Computed values

Cs<sub>2</sub>AgCl (cesium silver chloride) (Cmcm, orthorhombic), neutral vacant Cs site (7-fold site), 40-atom simulation cell | PBEsol | calculated E<sub>gap</sub> (HOMO-LUMO) 0.000 eV
Zr<sub>4</sub>CrZn<sub>3</sub> intermetallic (P4/mmm, tetragonal) | PBEsol | B<sub>0</sub> 122 GPa
Pd<sub>4</sub>Au<sub>4</sub>Bi intermetallic (I4/mmm, tetragonal) | HSE06 (remark: doubtful: it includes the strain energy of another functional's geometry) | formation energy per atom -0.21 eV atom⁻¹
Co<sub>8</sub>Ni intermetallic (I4/mmm, tetragonal), neutral vacant Co site (next to 10 Co and 2 Ni), 27-atom simulation cell | PBEsol+DMFT | largest long-lived d-shell local moment in the paramagnetic state 1.050 μB | largest equal-time local magnetic moment of any d shell 1.697 μB
Hf4NiGe (I422) | r²SCAN | density of states within about 0.4 eV of the Fermi energy 0.999 states/eV per atom | excess enthalpy over a mechanical mixture of I4/mcm Hf<sub>2</sub>Ge and I4/mcm Hf<sub>2</sub>Ni 49.38 meV atom⁻¹
LaY<sub>4</sub>Al<sub>5</sub> intermetallic (P4/mmm, tetragonal), (110) slab, 10.2 Å thick film | r²SCAN | mean nearest-neighbor separation 3.102 Å | slab thickness d between the centres of the outermost atoms 8.432 Å | shortest interatomic distance 3.048 Å
tetragonal PTO (P4mm, tetragonal), substitutional Rh impurity at the Pb site, sublattice concentration 1/8 | HSEsol | calculated E<sub>gap</sub> (HOMO-LUMO) 2.081 eV | cell spin magnetic moment 1 μB | maximum site-projected spin moment 0.836 μB
TlMnSbI<sub>6</sub>(11-20) slab (P312, trigonal), 3.8 Å thick film | HSE06 | electron affinity 4.05 eV
CoPd<sub>2</sub>Ni<sub>5</sub> intermetallic (R3m, rhombohedral) | mTASK | density of states within about 0.4 eV of the Fermi energy 1.054 states/eV per atom | spin polarization near E<sub>F</sub> -74.35 % | maximum site-projected spin moment 2.137 μB
ZrIn<sub>6</sub> intermetallic (Fm-3m, cubic) | HSE06 | density of states within about 0.4 eV of the Fermi energy 0.478 states/eV per atom
TiMo<sub>6</sub> intermetallic (Fmmm, orthorhombic), (100) slab, 6.3 Å thick film | r2SCAN+SOC (remark: doubtful: it includes the strain energy of another functional's geometry) | E<sub>surf</sub> 3.30 J m-2
GdCu<sub>4</sub>In intermetallic (F-43m, cubic) | r²SCAN (remark: doubtful) | maximum site-projected spin moment 6.809 μB [experimental value: ordered moment 6.9 μB (for Gd, 2 K, hot-neutron powder diffraction)]
ScNiAlO4 (Imma), neutral O vacancy (2-fold site), 28-atom cell, from the pure elements | r²SCAN (remark: not the ground state) | energy of formation 5.96 eV
MnCo<sub>2</sub>Ge (manganese cobalt germanide) (Fm-3m, cubic), substitutional Al impurity at the Mn site, sublattice concentration 1/8 | PBEsol (remark: doubtful: the average over energy may be far from the value at the Fermi level itself, and can even change the other way) | spin polarization near E<sub>F</sub> 58.24 %
K<sub>2</sub>Na<sub>2</sub>HgAs<sub>2</sub> (potassium sodium mercury arsenide) (R-3m, rhombohedral), (11-20) slab, 13.3 Å thick film | HSE06 | ionization potential (IP) 3.50 eV
copper aluminum ditelluride (CuAlTe<sub>2</sub>) (Pm, monoclinic), two-dimensional structure, layer number N = 1 | HISS | electron affinity 2.98 eV
Ag<sub>9</sub>In<sub>4</sub> intermetallic (P-43m, cubic), neutral antisite Ag on the In sublattice (9-fold site), 52-atom cell, Ag-rich growth conditions | SOGGA (remark: doubtful) | energy of formation -0.22 eV
PdAuSn6Sb2 (C2), (100) surface, 17.4 Å film | LDA (remark: doubtful: it includes the strain energy of another functional's geometry) | E<sub>surf</sub> 0.50 J m-2
MnBeSe<sub>2</sub> (manganese beryllium selenide) (P-4m2, tetragonal) | SevenNet-l3i5 (machine-learned potential) | G<sub>Hill</sub> 25.01 GPa | VRH-averaged elastic modulus E 67.06 GPa | Poisson's ratio (Hill) 0.341 | aggregate compressional wave velocity V<sub>P</sub> 4.939 km/s | transverse elastic wave velocity in the polycrystal 2.428 km/s | Debye characteristic temperature from elastic data 290.9 K
Co<sub>4</sub>PdAl<sub>5</sub> intermetallic (P4/mmm, tetragonal), (110) slab, 4.0 Å thick film | MACE-MPA-0 (machine-learned potential) | E<sub>surf</sub> 1.95 J m-2
Ir<sub>7</sub>Ga intermetallic (Fm-3m, cubic), substitutional Al impurity at the Ga site, sublattice concentration 1/4 | PBEsol | energy of substitution -1.23 eV
CsC2N5 (C2/c), (001) surface, 12.0 Å film | HSE06 | electron affinity 1.49 eV
TiNi8 (I4/mmm), (100) surface, 14.9 Å film | r²SCAN | density of states within about 0.2 eV of the Fermi energy 0.896 states/eV per atom | spin polarization near E<sub>F</sub> -64.85 % | maximum site-projected spin moment 0.959 μB
Nb<sub>5</sub>Fe intermetallic (C2/m, monoclinic) | PBEsol | cell volume per atom 16.3 Å^3/atom